Simulation summary

1. half-Heusler LiInSn (F-43m): optB88-vdW Poisson's ratio from the Hill-averaged bulk and shear moduli 0.237, longitudinal wave velocity of the polycrystalline aggregate 3.446 km s⁻¹, v$_{t}$ (polycrystal) 2.024 km s⁻¹, Θ$_{D}$ (elastic) 223.0 K
2. Sr$_{4}$In$_{6}$O$_{12}$S (I$\bar{4}$3m): DFT (r2SCAN) Poisson's ratio from the Hill-averaged bulk and shear moduli 0.411, longitudinal wave velocity of the polycrystalline aggregate 4.513 km s⁻¹, v$_{t}$ (polycrystal) 1.750 km s⁻¹, Θ$_{D}$ (elastic) 209.5 K
3. W$_{2}$CrMn (Fm$\bar{3}$m): hybrid DFT (HSE06) Poisson's ratio from the Hill-averaged bulk and shear moduli 0.282, longitudinal wave velocity of the polycrystalline aggregate 5.970 km s⁻¹, v$_{t}$ (polycrystal) 3.291 km s⁻¹, Θ$_{D}$ (elastic) 460.3 K
4. ZrPdPb (F-43m), on the lattice of TiPdPb: hybrid DFT (HSE06) Poisson's ratio from the Hill-averaged bulk and shear moduli 0.330, longitudinal wave velocity of the polycrystalline aggregate 4.912 km s⁻¹, v$_{t}$ (polycrystal) 2.473 km s⁻¹, Θ$_{D}$ (elastic) 302.8 K
5. WCu$_{7}$ (Fm$\bar{3}$m): DFT (PBEsol) Poisson's ratio from the Hill-averaged bulk and shear moduli 0.353, longitudinal wave velocity of the polycrystalline aggregate 4.926 km s⁻¹, v$_{t}$ (polycrystal) 2.349 km s⁻¹, Θ$_{D}$ (elastic) 342.8 K
6. TiPtPb (F$\bar{4}$3m): DFT (PBEsol) Poisson's ratio from the Hill-averaged bulk and shear moduli 0.347, longitudinal wave velocity of the polycrystalline aggregate 4.032 km s⁻¹, v$_{t}$ (polycrystal) 1.950 km s⁻¹, Θ$_{D}$ (elastic) 238.7 K
7. Sr$_{2}$AlNbO$_{6}$ (Fm$\bar{3}$m): DFT (r2SCAN) Poisson's ratio from the Hill-averaged bulk and shear moduli 0.239, longitudinal wave velocity of the polycrystalline aggregate 7.891 km s⁻¹, v$_{t}$ (polycrystal) 4.623 km s⁻¹, Θ$_{D}$ (elastic) 670.0 K
8. NaBaHgBi (F$\bar{4}$3m): DFT (PBEsol) Poisson's ratio from the Hill-averaged bulk and shear moduli 0.318, longitudinal wave velocity of the polycrystalline aggregate 2.422 km s⁻¹, v$_{t}$ (polycrystal) 1.250 km s⁻¹, Θ$_{D}$ (elastic) 130.9 K
9. Rb$_{2}$MgZnF$_{6}$ (Fm$\bar{3}$m), on the lattice of Rb2MgCdF6: DFT (PBEsol) Poisson's ratio from the Hill-averaged bulk and shear moduli 0.243, longitudinal wave velocity of the polycrystalline aggregate 4.440 km s⁻¹, v$_{t}$ (polycrystal) 2.588 km s⁻¹, Θ$_{D}$ (elastic) 345.7 K
10. ordered Ba$_{0.75}$Sr$_{0.25}$Po (Pm$\bar{3}$m): vdW-DF-C09 Poisson's ratio from the Hill-averaged bulk and shear moduli 0.263, longitudinal wave velocity of the polycrystalline aggregate 2.981 km s⁻¹, v$_{t}$ (polycrystal) 1.690 km s⁻¹, Θ$_{D}$ (elastic) 159.8 K
11. CsTlAg$_{2}$Br$_{4}$ (I222): hybrid DFT (HSE06) Poisson's ratio from the Hill-averaged bulk and shear moduli 0.364, longitudinal wave velocity of the polycrystalline aggregate 1.470 km s⁻¹, v$_{t}$ (polycrystal) 0.679 km s⁻¹, Θ$_{D}$ (elastic) 67.46 K
12. He (Fm-3m), at 4 GPa: rVV10 Poisson's ratio from the Hill-averaged bulk and shear moduli 0.338
13. IrPd$_{7}$ (Fm$\bar{3}$m): vdW-DF2 Poisson's ratio from the Hill-averaged bulk and shear moduli 0.377, longitudinal wave velocity of the polycrystalline aggregate 3.876 km s⁻¹, v$_{t}$ (polycrystal) 1.720 km s⁻¹, Θ$_{D}$ (elastic) 225.8 K
14. cubic BaZrO3 (Pm-3m): DFT (r2SCAN) Poisson's ratio from the Hill-averaged bulk and shear moduli 0.244, longitudinal wave velocity of the polycrystalline aggregate 6.953 km s⁻¹, v$_{t}$ (polycrystal) 4.045 km s⁻¹, Θ$_{D}$ (elastic) 543.1 K; vs expt.: Poisson's ratio 0.237 (polycrystal, 96% dense, 298 K), Debye temperature 544 K (from elastic constants, ultrasonic pulse echo)
15. NbW$_{2}$ (Fd$\bar{3}$m): DFT (PBEsol) Poisson's ratio from the Hill-averaged bulk and shear moduli 0.364, longitudinal wave velocity of the polycrystalline aggregate 4.965 km s⁻¹, v$_{t}$ (polycrystal) 2.294 km s⁻¹, Θ$_{D}$ (elastic) 298.3 K
16. ZrRu$_{2}$Sn (Fm$\bar{3}$m): optB86b-vdW Poisson's ratio from the Hill-averaged bulk and shear moduli 0.280, longitudinal wave velocity of the polycrystalline aggregate 5.818 km s⁻¹, v$_{t}$ (polycrystal) 3.216 km s⁻¹, Θ$_{D}$ (elastic) 417.8 K